Simulation summary

HSE06 gives tetragonal FeRh2In [P4/mmm, tetragonal] (-3% uniaxial strain along [100]) a volume of 14.8 Å³/atom.

B3LYP predicts that chalcopyrite-type zinc tin phosphide (-1% biaxial strain in the (001) plane) has a calculated band gap of 1.98 eV. When ZnSnP2 (chalcopyrite, I-42d) is measured, the band gap is 1.45 eV (300 K, direct, undoped).

r2SCAN gives rhombohedral CsLaIn2I6 [R3, rhombohedral] (-0.8% biaxial strain in the (0001) plane) a lattice constant a of 8.701 Å, a lattice constant c of 23.52 Å, a density of 4.079 g/cm³, a mean distance to the nearest neighbour of 3.297 Å, a shortest distance from I to its first shell of neighbours of 3.168 Å and a longest distance from I to its first shell of neighbours of 3.817 Å.

PBEsol predicts that hexagonal MnCoGe (+0.8% biaxial strain in the (10-10) plane) has a volume of 11.8 Å³/atom.

r2SCAN+SOC gives orthorhombic Cs2AgF3 [Immm, orthorhombic] a volume of 22.3 Å³/atom.

SevenNet-l3i5 (machine-learned potential) predicts that orthorhombic Y2O3 (yttrium(III) oxide) [Pbcn, orthorhombic] (at 5 GPa) has a volume of 14.0 Å³/atom. In experiments on Y2O3 (Ia-3) at ambient pressure, the volume is 14.89 Å³/atom (diffraction).

MS0 predicts that tetragonal CaCuSi3 [I4mm, tetragonal] has a density of states within about 0.2 eV of the Fermi level of 0.187 states/eV per atom.

rVV10 gives triclinic In2Br5Cl [P1, triclinic] a bulk modulus of 17 GPa.